| crystal | space group | system | theory | result | observed |
|---|---|---|---|---|---|
| zinc-blende beryllium sulfide | - | - | GGA-PBEsol | lattice parameter along the a axis 4.840 Å; density ρ 2.406 g cm⁻³; nearest-neighbor distance averaged over all atoms 2.096 Å; avg. distance from Be to its 4 NNs 2.096 Å | a = 4.86 Å (sphalerite, powder), density = 2.36 g/cm³ (cubic, 298 K) |
| TiTaAl₂ | No. 139 | - | GGA-PBEsol | lattice parameter along the a axis 3.958 Å; unit cell dimension c 8.154 Å; density ρ 7.351 g cm⁻³; nearest-neighbor distance averaged over all atoms 2.799 Å | - |
| KZnAs | No. 194 | - | GGA-PBEsol | lattice parameter along the a axis 4.197 Å; unit cell dimension c 10.16 Å; density ρ 3.844 g cm⁻³; nearest-neighbor distance averaged over all atoms 2.786 Å; d_min(As–first shell) 2.423 Å; maximum first-shell As–neighbour separation r_max 2.423 Å | a = 4.23, c = 10.234 Å (diffraction) |
| wurtzite AlN | P63mc | -1% biaxial strain in the (0001) plane | GGA-PBEsol | lattice parameter along the a axis 3.090 Å; unit cell dimension c 5.026 Å; density ρ 3.276 g cm⁻³; nearest-neighbor distance averaged over all atoms 1.885 Å; d_min(N–first shell) 1.885 Å; maximum first-shell N–neighbour separation r_max 1.904 Å | unstrained AlN (P63mc): density = 3.255 g/cm³ (ceramic, 98-99.8% purity); unstrained AlN (hcp, P63mc): a = 3.11, c = 4.975 Å |
| AlSb | F-43m | - | GGA-PBEsol | lattice parameter along the a axis 6.157 Å; density ρ 4.232 g cm⁻³; nearest-neighbor distance averaged over all atoms 2.666 Å | a = 6.135 Å (zinc blende), density = 4.2 g/cm³ (zincblende) |
| L10 titanium aluminide | - | (001) biaxial strain, ε = -3% | GGA-PBEsol | lattice parameter along the a axis 2.714 Å; unit cell dimension c 4.158 Å; density ρ 4.059 g cm⁻³; nearest-neighbor distance averaged over all atoms 2.714 Å; d_min(Ti–first shell) 2.714 Å; maximum first-shell Ti–neighbour separation r_max 2.829 Å | TiAl (tetragonal P4/mmm): a = 2.826, c = 4.074 Å (phase in multiphase Dy-doped Ti-Al alloy, XRD Rietveld refinement); unstrained TiAl (γ, tetragonal, P4/mmm): density = 3.84 g/cm³ |
| B₂NAs | No. 115 | +1.5% strain applied along the [110] axis | r²SCAN | lattice parameter along the a axis 3.009 Å; unit cell dimension c 4.269 Å; density ρ 4.750 g cm⁻³; nearest-neighbor distance averaged over all atoms 1.790 Å; d_min(As–first shell) 1.980 Å; maximum first-shell As–neighbour separation r_max 1.980 Å | - |
| zinc-blende beryllium telluride | - | P = 2 GPa | GGA-PBEsol | lattice parameter along the a axis 5.550 Å; density ρ 5.307 g cm⁻³; nearest-neighbor distance averaged over all atoms 2.403 Å; d_min(Te–first shell) 2.403 Å; maximum first-shell Te–neighbour separation r_max 2.403 Å; volume change -3.026 % | BeTe (zincblende, F-43m) at ambient pressure: a = 5.59 Å, density = 5.09 g/cm³ (calculated density) |
| Ag₂InSn | No. 123 | - | r²SCAN | lattice parameter along the a axis 4.397 Å; unit cell dimension c 4.358 Å; density ρ 8.854 g cm⁻³; nearest-neighbor distance averaged over all atoms 3.095 Å | - |
| fluorite-type lutetium dihydride | No. 225 | - | GGA-PBEsol | lattice parameter along the a axis 4.958 Å; density ρ 9.647 g cm⁻³; nearest-neighbor distance averaged over all atoms 2.147 Å | a = 5.033 Å (fluorite type), density = 9.22 g/cm³ (fluorite) |
| A15 V₃Pt | - | - | r²SCAN | lattice parameter along the a axis 4.783 Å; density ρ 10.56 g cm⁻³; nearest-neighbor distance averaged over all atoms 2.462 Å | a = 4.814 Å (A15) |
| L11 PtCu | - | - | GGA-PBEsol | lattice parameter along the a axis 2.705 Å; unit cell dimension c 12.70 Å; density ρ 16.02 g cm⁻³; nearest-neighbor distance averaged over all atoms 2.630 Å; d_min(Pt–first shell) 2.630 Å; maximum first-shell Pt–neighbour separation r_max 2.705 Å | a = 2.7, c = 12.9 Å (L1_1 (rhombohedral, ordered)); PtCu (hongshiite, R-3m): density = 15.75 g/cm³ |
| zinc-blende cadmium telluride | - | - | GGA-PBEsol | lattice parameter along the a axis 6.502 Å; density ρ 5.800 g cm⁻³; nearest-neighbor distance averaged over all atoms 2.815 Å | a = 6.48 Å (zincblende, 300 K), density = 5.87 g/cm³ (zincblende) |
| smithsonite (ZnCO3) | R-3c | - | GGA-PBEsol | lattice parameter along the a axis 4.659 Å; unit cell dimension c 14.89 Å; density ρ 4.462 g cm⁻³; nearest-neighbor distance averaged over all atoms 1.453 Å; d_min(Zn–first shell) 2.104 Å; maximum first-shell Zn–neighbour separation r_max 2.104 Å | a = 4.653, c = 15.026 Å (smithsonite), density = 4.44 g/cm³ (trigonal, 298 K) |
| A15 Nb₃Ga | - | - | GGA-PBEsol | lattice parameter along the a axis 5.122 Å; density ρ 8.614 g cm⁻³; nearest-neighbor distance averaged over all atoms 2.636 Å | a = 5.171 Å (Cr3Si type, annealed) |
| Al₃AsSb₂ | No. 156 | +1.5% strain applied along the [0001] axis | GGA-PBEsol | lattice parameter along the a axis 4.234 Å; unit cell dimension c 10.57 Å; density ρ 4.040 g cm⁻³; nearest-neighbor distance averaged over all atoms 2.572 Å; d_min(Al–first shell) 2.486 Å; maximum first-shell Al–neighbour separation r_max 2.688 Å | - |
| macedonite (lead titanate) | - | (001) biaxial strain, ε = +1% | GGA-PBEsol | lattice parameter along the a axis 3.900 Å; density ρ 7.995 g cm⁻³; nearest-neighbor distance averaged over all atoms 2.002 Å; d_min(Pb–first shell) 2.509 Å; maximum first-shell Pb–neighbour separation r_max 2.797 Å | unstrained PbTiO3 (P4mm): density = 7.9 g/cm³ (single crystal); unstrained PbTiO3 (tetragonal perovskite, P4mm): a = 3.902, c = 4.143 Å |
| wurtzite zinc sulfide | No. 186 | (11-20) biaxial strain, ε = -2% | GGA-PBEsol | lattice parameter along the a axis 3.741 Å; unit cell dimension c 6.078 Å; density ρ 4.309 g cm⁻³; nearest-neighbor distance averaged over all atoms 2.297 Å; d_min(Zn–first shell) 2.297 Å; maximum first-shell Zn–neighbour separation r_max 2.308 Å | unstrained ZnS (wurtzite 2H, P63mc): density = 4.09 g/cm³ (X-ray density); unstrained ZnS (wurtzite, P63mc): a = 3.811, c = 6.234 Å (artificial material, X-ray diffraction) |
| rock-salt YS | Fm-3m | - | GGA-PBEsol | lattice parameter along the a axis 5.460 Å; density ρ 4.936 g cm⁻³; nearest-neighbor distance averaged over all atoms 2.730 Å; d_min(S–first shell) 2.730 Å; maximum first-shell S–neighbour separation r_max 2.730 Å | a = 5.466 Å, density = 4.95 g/cm³ |
| calcium carbide-I | - | -1.5% strain applied along the [110] axis | r²SCAN | lattice parameter along the a axis 3.849 Å; unit cell dimension c 6.413 Å; density ρ 2.241 g cm⁻³; nearest-neighbor distance averaged over all atoms 1.696 Å; d_min(C–first shell) 1.254 Å; maximum first-shell C–neighbour separation r_max 1.254 Å | unstrained CaC2 (I4/mmm): a = 3.89, c = 6.38 Å; unstrained CaC2 (tetragonal, I4/mmm): density = 2.22 g/cm³ (298 K) |
| Al | Fm-3m | - | GGA-PBEsol | lattice parameter along the a axis 4.014 Å; density ρ 2.772 g cm⁻³; nearest-neighbor distance averaged over all atoms 2.838 Å; avg. distance from Al to its 12 NNs 2.838 Å | a = 4.04 Å, density = 2.7 g/cm³ (cast) |
| antifluorite rubidium sulfide | - | P = 4 GPa | GGA-PBEsol | lattice parameter along the a axis 7.276 Å; density ρ 3.501 g cm⁻³; nearest-neighbor distance averaged over all atoms 3.150 Å; d_min(S–first shell) 3.150 Å; maximum first-shell S–neighbour separation r_max 3.150 Å; volume change -14.69 % | Rb2S (Fm-3m) at ambient pressure: density = 2.91 g/cm³ (293 K); Rb2S (antifluorite, Fm-3m) at ambient pressure: a = 7.65 Å |
| dolomite CaMgC₂O₆ | - | (0001) biaxial strain, ε = -3% | GGA-PBEsol | lattice parameter along the a axis 4.674 Å; unit cell dimension c 16.41 Å; density ρ 2.958 g cm⁻³; nearest-neighbor distance averaged over all atoms 1.470 Å; d_min(Mg–first shell) 2.052 Å; maximum first-shell Mg–neighbour separation r_max 2.052 Å | unstrained CaMgC2O6 (dolomite, R-3): a = 4.807, c = 16.002 Å (297 K), density = 2.872 g/cm³ (298 K) |
| wurtzite InN | P63mc | at 6 GPa | GGA-PBEsol | lattice parameter along the a axis 3.493 Å; unit cell dimension c 5.635 Å; density ρ 7.186 g cm⁻³; nearest-neighbor distance averaged over all atoms 2.128 Å; d_min(N–first shell) 2.128 Å; maximum first-shell N–neighbour separation r_max 2.137 Å | InN (P63mc) at ambient pressure: density = 6.88 g/cm³; InN (wurtzite, P63mc) at ambient pressure: a = 3.54 Å (298 K) |